Calculated properties

Task: estimate the HSE06@PBE result for a sheet of BiSbSe2Te (space group R3m) (2 layers).
Answer: computed minimum vertical band gap 1.125 eV
In the lab, bulk BiSbSe2Te (tetradymite solid solution, R-3m) shows a band gap of 0.3 eV (77 K, scanning tunneling spectroscopy).